Calculations on Ta₃RuCN₃ (Pm) with r2SCAN yield a volume of 10.9 Å³/atom.

With HSE06, we obtain for Nb₆TiPt intermetallic (Pm3̄) a volume of 17.4 Å³/atom.

With MS0, we obtain for ZrNbAl4 (F-43m) a volume of 16.7 Å³/atom.

Calculations on yttrium titanium aluminum carbide (Y₂TiAlC) (P4/mmm) with LDA yield a volume of 19.1 Å³/atom.

With r2SCAN, we obtain for LuScCu₂O₂Te₂ (P4mm) a volume of 17.4 Å³/atom.

Calculations on RbHS (Cmcm) (at 3 GPa, started as Ama2) with r2SCAN yield a volume of 21.6 Å³/atom.

Calculations on HgTe (F-43m) with PBEsol yield a volume of 34.5 Å³/atom. Measurements on it find a volume of 33.70 Å³/atom (diffraction).

With r2SCAN, we obtain for yttrium aluminum oxide (Y₃AlO) (Pm3̄m) a volume of 21.0 Å³/atom.

With r²SCAN+rVV10, we obtain for TaPd₂Ni intermetallic (P4/mmm) (-1.2% isotropic strain within the (001) plane) a volume of 14.0 Å³/atom.

Calculations on InSc₃N₂As₂ (P3m1) with PET-MAD-S 1.6 (machine-learned potential) yield a volume of 20.5 Å³/atom.

Calculations on Ti2TaAl3 (P2/m) with MS1 yield a volume of 16.3 Å³/atom.

Calculations on SnSiGe₂ (C2/m) with r²SCAN+rVV10 yield a volume of 24.6 Å³/atom.

With r2SCAN, we obtain for magnesium zirconium oxide (MgZr₃O) (Pm3̄m) a volume of 18.3 Å³/atom.

Calculations on ZrIrAuZn intermetallic (I4̄m2) with HSE12s+SOC yield a volume of 16.3 Å³/atom.

With PBEsol, we obtain for As₂SSe₂ (Immm) a volume of 21.4 Å³/atom.

With r²SCAN+rVV10+SOC, we obtain for ZrPtS₃Te (P3m1) (-1% isotropic strain within the (0001) plane) a volume of 22.7 Å³/atom.

With revTPSS, we obtain for L12 TiPd3 (Pm-3m) a volume of 14.5 Å³/atom. As measured, it has a volume of 13.94 Å³/atom (diffraction).

Calculations on half-Heusler ZrPdSn with PET-OMAD-S (machine-learned potential) yield a volume of 20.9 Å³/atom. When it is measured, the volume is 21.05 Å³/atom (diffraction).

With PBEsol, we obtain for AuInSn (F-43m) a volume of 24.0 Å³/atom.

With r2SCAN, we obtain for InSeF (P6₃mc) a volume of 19.0 Å³/atom.

Calculations on 211 MAX phase Ta₂AlC with r²SCAN+SOC yield a volume of 14.2 Å³/atom.

Calculations on CdMgSSe (R3m) with r2SCAN yield a volume of 25.7 Å³/atom.

With r²SCAN+rVV10, we obtain for nickel nitride (NiN) (F4̄3m) a volume of 9.8 Å³/atom.

With PET-OMAD-S (machine-learned potential), we obtain for Cd5ZnSeS3Te2 (Cm) a volume of 27.2 Å³/atom.